Calculations on Au3In (I4/mmm) with BEEF-vdW yield a cell volume per atom of 20 Å^3/atom. Experiment gives Au3In (Pmmn) a volume of 17.98 Å³/atom (diffraction). Calculations on C6Cl4S4 (P21/c) with HSE06+D3(BJ) yield an E_form of 0.1 eV atom⁻¹. Calculations on Co8Pt (No. 139) with MACE-MPA-0 (machine-learned potential) (remark: without LO-TO splitting) yield a highest phonon wavenumber at q = 0 (without LO–TO splitting) of 240 cm-1. With r²SCAN, we obtain for monoclinic WO3 (P21/c) (+1.5% biaxial strain in the (010) plane) (remark: doubtful) a harmonic average of the effective mass of holes over crystal directions of 1.588 m_e. With HSE06, we obtain for LaAlP2O6 (No. 166) (at 10 GPa) a relative change in volume ΔV/V0 of -6.279 %. Calculations on C22H12S4 (No. 2) (at 1 GPa) with r2SCAN+rVV10 yield a harmonic average of the effective mass of holes over crystal directions of 3.310 m_e. With GGA-PBEsol, we obtain for TeSe3O (No. 1) (at 1 GPa) a cell volume per atom of 23 Å^3/atom. With AM05, we obtain for Fe3AlSiGe (No. 123) a calculated VBM–CBM gap of 0.0 eV.